Simulation summary

At the WC level, the (110) facet of RhAl3 intermetallic (P4/mmm) (4.0 Å thick film) shows a computed band gap of 0.00 eV.
At the PBE level, a N atom occupying a C lattice site (N_C) (site 2 of 4) in NbSi3C4 (P3m1) (1 in every 16 substituted) shows a substitution energy E_sub of -1.47 eV.
In experiments on InBr (Cmcm), a = 4.46, b = 12.39, c = 4.73 Å (diffraction, on the paper's own axes). According to rev-vdW-DF2, InBr (Cmcm) has a cell length a of 4.508 Å, a b-axis lattice constant of 12.34 Å and a c-axis lattice parameter of 4.630 Å.
According to PBE, a N atom occupying a C lattice site (N_C) (site 3 of 3) in 6H-carborundum (P6_3mc) (1 in every 24 substituted) (remark: doubtful) has a net spin magnetisation per cell of 0.286 μB and a largest atomic spin magnetic moment of 0.016 μB.
According to MACE-MPA-0 (machine-learned potential), SnTiCdZnO6 (R3) has an elastic stiffness constant C44 of 24.13 GPa, a maximum phonon frequency at Γ (simulation cell) of 673.9 1/cm and a Cd2TiSnO6–Zn2TiSnO6 mixing energy (R3 endmembers as reference) of 1.423 meV atom⁻¹.
According to PBE, a neutral O vacancy (next to 1 Nb and 2 V) in VNbO4 (Pmma) (24-atom cell) has a mean density of states in a window of roughly ±0.4 eV centred on EF of 0.433 states/eV per atom, a spin polarization ratio near the Fermi energy of 44.52 %, a net spin magnetisation per cell of 6.344 μB and a largest atomic spin magnetic moment of 1.217 μB.
According to PBEsol, the (11-20) surface of YAlO3 (R-3c) (7.9 Å film) has a computed minimum direct band gap of 3.989 eV.
At the PBEsol level, a (010) film of CoFe intermetallic (~10 Å thick ({110} of the parent cubic lattice), outermost Fe replaced by Ru) shows a ⟨dNN⟩ of 2.401 Å, a thickness between the outermost atoms of 8.250 Å and a substituent–host nearest-neighbor distance in the film of 2.417 Å.
At the PBE level, HfO2 (P42/nmc) (under +1% of biaxial strain in the (001) plane) shows a cell length a of 3.639 Å and a c-axis lattice parameter of 5.221 Å.
According to RPBE+D3, the (11-20) facet of indium gallium aluminum phosphide InGaAlP3 (P3m1) (8.0 Å thick film) has a computed minimum direct band gap of 1.694 eV.
As measured, bulk CdF2 (Fm-3m) has a band gap of 8.0 eV (approximate value). According to HSE06@PBE, the (110) surface of fluorite CdF2 (Fm-3m) (7.5 Å film) has a computed band gap of 5.20 eV.
At the PBEsol level, a neutral As vacancy (V_As) (next to 3 Ga and 1 In) in CuPt-ordered In0.5Ga0.5As (28-atom supercell) shows a mean radial shift ⟨Δr⟩ of the defect's first neighbours (negative if inward) of -0.154 Å and a maximum host-atom displacement Δr_max of 1.062 Å.
At the PBE+D3(BJ) level, a sheet of tin platinum sulfide SnPtS4 (C2/m) (1L) shows a cleavage energy Ecl of 0.41 J/m2.
According to LDA, a neutral O vacancy (V_O) (next to 1 Si) in Hf2GeSiO8 (I-4) (relative to the pure elements, supercell of 24 atoms) (remark: doubtful: it includes the strain energy of another functional's geometry) has a formation energy of 6.73 eV.
At the PET-MAD-S 1.6+D3(BJ) (machine-learned potential) level, a sheet of ordered InSe0.5S0.5 (Cm) (1L) shows a cleavage energy Ecl of 0.43 J/m2.
At the PBE level, the (11-20) surface of BaSrO2 (R-3m) (7.6 Å film) shows a computed band gap of 1.72 eV.
According to PBE, AlB3N4 (P-43m) has a ρ_calc of 3.386 g/cm^3, a ⟨dNN⟩ of 1.646 Å, a cell length a of 3.840 Å, a mean nearest-neighbour (NN) distance of boron for a coordination number of 4 of 1.626 Å and a mean nearest-neighbour (NN) distance of aluminum for a coordination number of 4 of 1.785 Å.
According to PBE, neutral H at an interstitial site (H_i) in GaCCl (P-3m1) (24-atom supercell) has a mean density of states in a window of roughly ±0.4 eV centred on EF of 0.127 states/eV per atom.
According to PBEsol, scandium orthotantalate (Pc) has an effective mass of electrons of 1.22 m_0.
At the r2SCAN level, the (11-20) facet of Ge3C (P3m1) (7.2 Å thick film) shows an electron affinity χ of 4.36 eV.
According to PBE, the (100) surface of ZnSiO3 (C2/m) (5.9 Å film) has a surface energy of -0.45 J/m2.
According to PBE, Cd substituting for Al in MgScAlO4 (R3m) (1 in 4) has a net spin magnetisation per cell of 0.937 μB and a largest atomic spin magnetic moment of 0.214 μB.
According to PBEsol, WPSb (Cmc21) has a mean density of states in a window of roughly ±0.2 eV centred on EF of 0.260 states/eV per atom.
At the r2SCAN level, Ge substituting for As in ZrCuSiAs (P4/nmm) (1 in 8) shows a cell length a of 3.660 Å, a c-axis lattice parameter of 9.638 Å, an average of the 8 shortest interatomic distances from the doping site of 2.622 Å and a change in cell volume per atom of -0.274 %.